[r2SCAN+SOC] ordered Si0.5Ge0.125Sn0.375 (space group #25), (010) in-plane biaxial strain of +1.6%: volume per atom = 26.1 Å³ per atom
[PBEsol] GaCuV2 (space group #123): ρ(300 K) = 17.8 μΩ cm
[r2SCAN0] Pb3Zn3Se5Te (space group #156), constrained to the Zn3Hg3Se5Te lattice: theoretical minimum vertical band gap = 2.128 eV
[GFN1-xTB (tight binding)] Al2Ga2BAs5 (space group #160): volume per atom = 20.9 Å³ per atom
[LDA] Cs2LiAlCl6 (space group Fm-3m): frequency of the lowest Γ-point optical mode (negative values denote imaginary frequencies) = 64.54 cm⁻¹
[r2SCAN] Ag2AuAsSe4 (space group I-4): frequency of the lowest Γ-point optical mode (negative values denote imaginary frequencies) = -30.65 cm⁻¹
[mTASK] BaSi4O9 (space group #5): average electron effective mass = 0.81 mₑ
[r2SCAN] SnAgF6 (space group #2), (001) in-plane biaxial strain of +1.5%: lattice parameter c = 5.647 Å, volumetric mass density = 4.741 g/cm^3, mean nearest-neighbor separation = 1.991 Å, shortest Sn–neighbor distance in the first coordination shell = 1.934 Å, longest center-to-vertex distance in the Sn coordination polyhedron = 2.002 Å, strain perpendicular to the (001) plane = -1.139 % [expt.: SnAgF6 (P-1): a = 5.204, b = 5.253, c = 5.632 Å (powder, on the paper's own axes)]